crystal  symmetry  observed  theory  bulk modulus K [GPa]
MgNd$_2$Se$_4$  Fd$\bar{3}$m, #227  -  r2SCAN+rVV10  54
Hg3Cd8WTe12  P1  -  r2SCAN+rVV10  40
Sn$_4$Ga$_2$Mn$_6$Tm  P6/mmm, #191  -  r2SCAN  68
Al$_4$Ir$_2$Mn  R$\bar{3}$m, #166  -  r2SCAN  168
tetragonal spinel Mn$_2$MgO$_4$  -  Mn2MgO4 (tetragonal spinel, I41/amd): bulk modulus = 155.1 GPa (high-pressure synchrotron powder XRD)  r2SCAN+U  145
WTi$_4$C$_5$  C2/m, #12  -  r2SCAN  290
LuLi$_3$Br$_6$  C2, #5  -  r2SCAN  17
Ta$_2$Te  P4/nmm, #129  -  r2SCAN  54
Co$_5$Fe$_3$  P4/mmm, #123  -  r2SCAN  201
HfCa$_3$Si$_2$O$_9$  P2$_1$/c, #14  -  r2SCAN  115
PtSn2  Pnnm  -  r2SCAN  88
Cu$_2$MgY$_2$  P4/mbm, #127  -  r2SCAN  65